r2SCAN+D4 gives beta-tin Si in I41/amd a volume of 15 Å³ per atom. Experiment gives Si (Fd-3m) a volume of 20.02 Å³/atom (298 K, diffraction). DFT (r2SCAN) predicts that NiPd2CuSn4 in C2/m (-2.4% uniaxial strain along [001]) has a volume of 19 Å³ per atom. PET-OMat-S (machine-learned potential) gives Cd2InO6Ta in R3 a volume of 13 Å³ per atom. MACE-MPA-0 (machine-learned potential) gives Mn2Fe3Al4 in P-3m1 (at 8 GPa) a volume of 12 Å³ per atom. r2SCAN+SOC predicts that Ru3Ta in Pm-3m has a volume of 15 Å³ per atom. DFT (r2SCAN) predicts that WGa12 in Im-3 (remark: doubtful) has a volume of 18 Å³ per atom. DFT (r2SCAN) gives AuPt2Sr6 in P-31m ((0001)-plane biaxial strain: +1.2%) a volume of 40 Å³ per atom. mBEEF predicts that AlCr in Fd-3m has a volume of 14 Å³ per atom.